Simulation summary

compound, symmetry, case, theory, remark, result, measured
β-GaAlO3, C2/m, "(100) surface, 5.9 Å film", WC, doubtful: it includes the strain energy of another functional's geometry, γ_surf 0.89 J m-2, -
rhombohedral Sb₂Se₃, -, "isolated sheet, 1L", PBE+D3, -, ionization potential (IP) 5.38 eV, "Sb2Se3 (orthorhombic, Pbnm setting, Pnma): ionisation energy = 5.13 eV ((100) face, XPS valence band edge and secondary electron cut-off)"
tetragonal BaSr₃Ca₂Mo₂O₁₂, "P4̄m2, No. 115", -, PET-OMAD-S (machine-learned potential), -, highest zone-center phonon frequency of the computed cell 833.5 cm^-1, -
trigonal CoPdNi, "P3m1, No. 156", "(112̄0) surface plane, 6.5 Å slab", DFT (r2SCAN), -, average DOS within approximately ±0.2 eV of the Fermi level 0.737 states/eV per atom; spin polarization near the Fermi level -63.60 %; largest local spin magnetic moment μ_spin 2.171 Bohr magnetons, -
CoWP, Pnma, "(010) surface, 3.8 Å film", DFT (r2SCAN), -, work function 4.56 eV, -
hexagonal Ti₂SiGe, "P6̄m2, No. 187", "neutral V_Ge defect, 36 atoms per supercell", BLYP, -, average DOS within approximately ±0.4 eV of the Fermi level 0.628 states/eV per atom, -
K, -, "(001) film, about 8 Å thick, with Li for the outermost K", rSCAN, -, work function 2.84 eV, -
rosiaite-type SrSb₂O₆, -, "(101̄1) surface plane, 7.0 Å slab", DFT (LDA), -, ionization potential (IP) 6.91 eV, -
tetragonal LaNi₂SnSi, "I4mm, No. 107", "(100) surface plane, 8.5 Å slab", DFT (PBE), -, γ_surf 1.14 J m-2, -
cubic LaBi₃, "Pm3̄m, No. 221", -, r²SCAN+SOC, doubtful: it includes the strain energy of another functional's geometry, formation energy -0.59 eV/atom, -
Hf2CO, R-3m, -, DFT (PBEsol), -, volume 12.0 Å³ per atom, -
L12 MgAg3, Pm-3m, "(111) surface, 4.7 Å film", revPBE, doubtful: it includes the strain energy of another functional's geometry, γ_surf 0.59 J m-2, -
BaSrGaVO6, F-43m, -, TPSS, doubtful: it includes the strain energy of another functional's geometry, alloy formation enthalpy from the Fm3̄m parent compounds Ba₂GaVO₆ and Sr₂GaVO₆ 8.891 meV per atom, -
cubic SrF2, Fm-3m, "(311) surface, 10.6 Å film", HSE06@PBE, -, CBM depth below vacuum 1.33 eV, -
tetragonal Fe₂PtNi₃, "P4/mmm, No. 123", "(110) surface plane, 7.3 Å slab", DFT (PBEsol), -, magnetization M 1.30 μ_B/atom, -
hexagonal Mo₃InTe₃, "P6₃/m, No. 176", "(0001) surface plane, 9.2 Å slab", DFT (PBE), -, calculated smallest direct gap 0.174 eV, -
orthorhombic ZrTi₂N₃, "Immm, No. 71", "(001) surface plane, 9.3 Å slab", DFT (PBE), -, work function 3.36 eV, -
Ti2IrCo, P4/mmm, "neutral Co-on-Ti antisite, 32-atom cell", DFT (PBE), -, average outward displacement of the defect's nearest neighbors 0.004 Å; largest host-atom relaxation distance 0.226 Å, -
Mg2STe, P3m1, "neutral S vacancy, 36-atom cell", hybrid DFT (HSE06), -, calculated widest DOS gap near the Fermi level E_F 2.195 eV; calculated HOMO-LUMO gap 2.195 eV, -
Ta2AsP, Imm2, "(010) surface, 8.5 Å film", DFT (PBEsol), doubtful: it includes the strain energy of another functional's geometry, γ_surf 2.87 J m-2, -
tetragonal SrZrIn₆, "P4/mmm, No. 123", -, MACE-MPA-0 (machine-learned potential), -, stiffness matrix element C44 31.03 GPa; Poisson's ratio (Hill) 0.288, -
rock-salt AgCl, Fm-3m, "(001) surface, 8.2 Å film", HSE03, -, ionization potential (IP) 6.12 eV, AgCl (Fm-3m): ionisation energy = 6 eV (photoemission threshold)
trigonal TiNbN₂, "P3m1, No. 156", "(112̄0) surface plane, 4.8 Å slab", DFT (PBEsol), doubtful: it includes the strain energy of another functional's geometry, γ_surf 1.60 J m-2, -
tetragonal LiMnPO₄, "I4̄, No. 82", "(100) surface plane, 9.7 Å slab", DFT (PBEsol), -, γ_surf 0.62 J m-2, -